PBEsol gives Al4Cu3Co2 (Pmmm, no. 47) an average volume per atom of 14.6 Å³ per atom. LDA predicts that ordered Al0.5In0.5N (P3m1, no. 156) has a bulk modulus K of 167 GPa. LDA+U gives RbCrTe2O8 (P-3) a net spin moment of 0.25 μB/atom. evGW@r2SCAN predicts that ZnBa2S3 (Pnma, no. 62) has a calculated minimum direct energy gap of 3.553 eV. As measured, it has a band gap of 3.18 eV (powder, optical absorption spectrum). r2SCAN gives ordered Sn0.25Ge0.5Si0.25Te2 (P-4, no. 81) (remark: doubtful: it relaxed to a cell whose proportions differ from the given one's by over 8%) an optical transition energy (median) of 3.813 eV. r2SCAN+rVV10 predicts that ZrTi4Se10 (P-3m1) has an electronic DOS in a window of about ±0.4 eV centered on the Fermi energy of 0.288 states/eV per atom. RPA@r2SCAN predicts that Al2ZrTaN4 (P2/m) has a formation energy per atom of -1.25 eV per atom. HSE06 predicts that HfCu2SSe2 (C2/m, no. 12) has a calculated minimum direct energy gap of 1.705 eV. PET-OMat-S (machine-learned potential) gives Ga2Ag2MgSr (P-3m1, no. 164) a C44 of 20.50 GPa, a ν (Hill average) of 0.280, a polycrystalline P-wave velocity of 3.700 km/s, a transverse acoustic velocity vT in polycrystalline form of 2.046 km/s and a θD from elastic constants of 240.5 K. SevenNet-0 (machine-learned potential) predicts that TiLa3O (Pm-3m, no. 221) has an average volume per atom of 27.1 Å³ per atom. LDA predicts that WCuAl (Imma) has an electronic DOS in a window of about ±0.2 eV centered on the Fermi energy of 0.325 states/eV per atom. r2SCAN+D3(BJ) gives ordered Ga0.625Al0.375Se0.625S0.375 (P3m1, no. 156) (at 3 GPa) (remark: doubtful) a conduction-band effective mass of 0.55 m_0. LDA predicts that gamma-GeSe (P6_3mc, no. 186) has an average volume per atom of 22.2 Å³ per atom. Measurements on GeSe (Pnma) find a volume of 22.57 Å³/atom (diffraction). AM05 gives AlRu3YSb (P-6m2, no. 187) (remark: doubtful) an electronic DOS in a window of about ±0.2 eV centered on the Fermi energy of 0.998 states/eV per atom. mTASK predicts that AlLaSiO (P6_3mc, no. 186) (at 5 GPa) has an orientationally averaged effective hole mass (harmonic average) of 0.776 m_0. r2SCAN predicts that Cu3SbTe4 (C2/m) has a Cu-site bond length averaged over the 6 nearest neighbours of 2.863 Å.